DFT-PBEsol run on CoFe (P2/c), (001) surface, 8.0 Å film finished: surface energy per unit area = 2.88 J/m²
DFT-PBE run on (010)-oriented Al6CoIr5 surface (Cmmm), 19.1 Å thick film finished: density of states within about 0.2 eV of the Fermi energy = 0.274 states/eV per atom, spin polarisation near the Fermi level = 4.57 %, maximum local spin moment = 0.454 μ_B
DFT-r2SCAN run on (110)-oriented L21 AlNi2Nb surface, 6.3 Å thick film finished: calculated E_gap = 0.00 eV [measured: bulk AlNi2Nb (Heusler, Fm-3m): band gap = 0 eV (a metal, no gap)]
EAM (force field) run on fcc Ni, neutral native Ni interstitial (Ni_i), supercell size: 27 atoms, reference: pure elements finished: formation enthalpy = 6.46 eV
DFT (LDA) run on PbGeBi2Te5 (P1) (remark: doubtful: the gap is so narrow that the bands may be inverted) finished: directionally averaged hole effective mass (harmonic mean) = 0.195 m_0
DFT-PBE run on Al2Ga2N2AsP (P2) finished: average distance from As to its 4 nearest neighbors = 2.370 angstrom, average distance from P to its 4 nearest neighbors = 2.327 angstrom
PBEsol+D3(BJ) run on BiBaNa (P31m), neutral Bi monovacancy (V_Bi) (next to 6 Ba and 3 Na), supercell size: 27 atoms, reference: pure elements (remark: doubtful: it includes the strain energy of another functional's geometry) finished: formation enthalpy = 4.12 eV
DFT-PBE run on MgGeO3 (C2/m) (remark: doubtful) finished: directionally averaged hole effective mass (harmonic mean) = 3.362 m_0
DFT-PBE run on GaInCdSe4 (I-4) finished: volumetric mass density = 5.125 g/cc, mean NN distance = 2.516 angstrom, unit-cell parameter a = 5.858 angstrom, c = 11.57 angstrom, average distance from Ga to its 4 nearest neighbors = 2.456 angstrom, average distance from In to its 4 nearest neighbors = 2.641 angstrom
DFT-HSE06 run on MgZn2O3 (Cm) finished: calculated E_gap = 3.08 eV [measured: MgZn2O3 (alloy, P63mc): band gap = 3.99 eV (film, optical transmission)]
DFT-PBEsol run on (010)-oriented ZnHgBeTe3 surface (Cm), 4.3 Å thick film finished: ionisation energy = 5.30 eV
PET-OMat-S+D3(BJ) (machine-learned potential) run on ordered Ge1.5Si1.5N4 (Pm), neutral Si monovacancy (V_Si) (site 3 of 3), supercell size: 28 atoms, reference: pure elements finished: formation enthalpy = 11.41 eV
DFT-PBE run on (010)-oriented m-ZrO2 surface, 5.2 Å thick film finished: EA = 1.71 eV [measured: ZrO2 (phase not stated): electron affinity = 2.4 eV]
DFT-PBEsol run on LiBO2 (I-42d), neutral H at an interstitial site (H_i), 32 atoms per supercell finished: maximum atomic displacement in the host lattice = 0.192 angstrom
DFT-r2SCAN run on Co2NiSi6 (Immm), (100) surface, 3.8 Å film finished: calculated E_gap = 0.00 eV
SevenNet-l3i5 (machine-learned potential) run on TaTiO4 (Cmmm), (010) surface, 13.6 Å film finished: surface energy per unit area = 0.52 J/m²